formula	symmetry	case	method	remark	volume [Å³ per atom]	experiment
ordered Ge₀.₅Si₀.₅C	#115	-	PET-OMAD-S (machine-learned potential)	-	11.1	-
YCrF6	R-3	-	PET-OMat-S (machine-learned potential)	-	17.5	-
Mg-Zr-Zn compound Mg₂ZrZn₆	#191	-	PBEsol	-	16.3	-
Mg-Pt-Au compound Mg₃PtAu₂	#123	-	HISS	-	16.9	-
Sr2CrNbO6	C2/m	-	HSE06	not the ground state	12.2	-
ordered Ga₀.₅Al₀.₅BSb₂	#8	-	PBEsol	-	22.8	-
gallium niobate	#82	-	PBEsol	-	24.9	GaNbO4 (C2): volume 12.59 Å³/atom (diffraction)
Nb8AsP7	Cmm2	at 6 GPa	SevenNet-0 (machine-learned potential)	-	15.9	-
Co2GaGe	Fm-3m	-	TM	-	11.7	-
Ca4Cu3AuGa2	Cm	+1% biaxial strain in the (001) plane	BEEF-vdW	-	22.7	-
ordered Sc₃Ta₀.₅Nb₀.₅O	#225	-	r2SCAN	-	17.3	-
Y-Sc-Al compound YScAl₄	#216	-	r2SCAN	-	19.1	-
niobium selenide Nb₂Se	#129	-	rVV10	-	19.8	Nb2Se (C2/m): volume 18.51 Å³/atom (diffraction)
Hf₆N₂O	#162	-	PBEsol	-	15.0	-
Ta-Co compound Ta₃Co	#123	-	EAM (force field)	-	16.2	-
Sn3Zn3Te5Se	Cm	-	r²SCAN+rVV10	-	31.6	-
gallium aluminum arsenide Ga₃Al₄As₇	#119	-	PBEsol	-	22.8	-
Ti-Ta-Sn compound Ti₂TaSn	#225	-	MACE-MPA-0 (machine-learned potential)	-	17.1	-
gold thallium titanium sulfide Au₃TlTiS₄	#215	-	vdW-DF3-opt2	-	24.7	-
SrIn2O4	Pnma	-0.8% biaxial strain in the (001) plane	PBEsol	-	13.1	unstrained SrIn2O4 (Pnma): volume 13.10 Å³/atom (diffraction)
Ca₂InN₄P	#31	-	r2SCAN	-	14.3	-
Ir-Cd compound Ir₅Cd	#123	-	HSE06	-	14.8	-
sodium iron sulfide NaFeS₃	#148	-2% isotropic strain within the (0001) plane	PBEsol	-	18.2	-
sodium magnesium chloride Na₂MgCl₄	#65	-	r²SCAN+D4	-	23.7	-
Ca-V-Ga compound CaV₂Ga₄	#139	-	LDA	-	15.4	-
tin silicide SnSi₂	#156	+3.6% isotropic strain within the (0001) plane	GFN1-xTB (tight binding)	-	26.5	-
platinum monoboride	#194	-	HSE06	-	10.9	volume 9.91 Å³/atom (diffraction)
CaZr2TeO8	Cmmm	-3% biaxial strain in the (001) plane	SevenNet-l3i5+D3(BJ) (machine-learned potential)	-	12.6	-
BeS₃TeZn₃	#160	-	PBEsol	-	19.8	-
yttrium tantalum germanide YTaGe	#129	-	r²SCAN+SOC	-	21.1	-
Ta6Nb	R-3	-	r2SCAN	-	18.0	-
cesium hexachloroplatinate	#225	-	mBEEF	-	32.3	volume 29.41 Å³/atom (diffraction)